Task: estimate the GGA-PBE result for a (11-20)-oriented surface of Ga2Y (P6/mmm) (slab thickness = 10.6 Å).
Answer: WF 4.3 eV

Q: What does PW91 give for a (100)-oriented surface of ordered SrCaSi0.5Ge0.5 (Pmn2_1) (slab thickness = 4.9 Å)?
A: The WF is 2.1 eV.

Task: estimate the GGA-PBE result for the (110) surface of Co2Cu (I4/mmm) (9.0 Å film).
Answer: WF 4.7 eV

Task: estimate the PW91 result for the (10-11) surface of PtTe (R-3m) (10.1 Å film).
Answer: WF 4.7 eV

Task: estimate the GGA-PBE result for a (010)-oriented surface of ordered Ta0.5Nb0.5P2 (Cm) (slab thickness = 6.5 Å).
Answer: WF 4.4 eV

Q: What does PBEsol+D3(BJ) give for a (110)-oriented surface of AlAuGa (F-43m) (slab thickness = 4.3 Å)?
A: The WF is 4.5 eV.

Q: What does vdW-DF2 give for a nanosheet of ordered Sn0.5Ge0.5Bi2Te4 (Cm) (2L) (remark: doubtful)?
A: The WF is 5.3 eV.

Task: estimate the GGA-PBEsol result for a (100)-oriented surface of AgCoGe2La (I-4m2) (slab thickness = 6.3 Å).
Answer: WF 3.8 eV

Task: estimate the GGA-PBE result for a slab cut parallel to the (001) plane of silver (Ag) (roughly 8 Å in thickness, outermost Ag sites occupied by Pd).
Answer: WF 5.1 eV

Q: What does r2SCAN+rVV10 give for the (100) surface of NiZnSn8 (C222) (12.9 Å film)?
A: The WF is 4.3 eV.

Task: estimate the GGA-PBEsol result for a slab cut parallel to the (001) plane of titanium monosilicide (TiSi) (~10 Å thick).
Answer: WF 4.1 eV

Q: What does r²SCAN give for a (101)-oriented surface of φ-AgIn2 (slab thickness = 8.9 Å)?
A: The WF is 4.1 eV.

Task: estimate the GGA-PBEsol result for a (010)-oriented surface of BaBiSr (Imm2) (slab thickness = 10.4 Å).
Answer: WF 2.4 eV

Task: estimate the r²SCAN result for a nanosheet of IMoP (P6_3mc) (1-layer slab) (remark: doubtful).
Answer: WF 3.4 eV

Experimentally, Te (P3121) has a work function of 4.95 eV.
Q: What does GGA-PBE give for a (0001)-oriented surface of trigonal tellurium (slab thickness = 17.9 Å)?
A: The WF is 5.0 eV.

Measurements on TaSe2 (P63/mmc) find a work function of 5.5 eV (film, 4 layers, in-situ ultraviolet photoemission).
Q: What does PBE+D3(BJ) give for a nanosheet of 4Hc-tantalum diselenide (3L)?
A: The WF is 5.4 eV.

When NiSi (Pnma) is measured, the work function is 4.82 eV.
Q: What does vdW-DF2 give for the (001) surface of B20 NiSi (P213) (6.7 Å film)?
A: The WF is 4.6 eV.

Q: What does WC give for the (010) surface of VCrAs2 (Pmc21) (18.5 Å film)?
A: The WF is 3.5 eV.

Task: estimate the r²SCAN result for a (001)-oriented surface of MoSi6Ti2 (C222) (slab thickness = 12.9 Å).
Answer: WF 3.7 eV

Q: What does GGA-PBE give for the (11-20) surface of Nb2BP (P63/mmc) (8.4 Å film)?
A: The WF is 4.0 eV.

Task: estimate the r²SCAN result for a neutral Se vacancy (next to 2 Hf and 1 Ta) in a sheet of HfZrTaSe6 (27-atom cell).
Answer: WF 4.9 eV

Task: estimate the GGA-PBEsol result for a (100)-oriented surface of Ca3Hg2 (P4/mbm) (slab thickness = 8.4 Å).
Answer: WF 3.1 eV

Task: estimate the GGA-PBE result for the (100) surface of CaBe2Ge2 (P4/nmm) (4.0 Å film).
Answer: WF 3.8 eV

Q: What does r²SCAN give for the (001) surface of Ru2GeSi (P21) (14.5 Å film)?
A: The WF is 4.6 eV.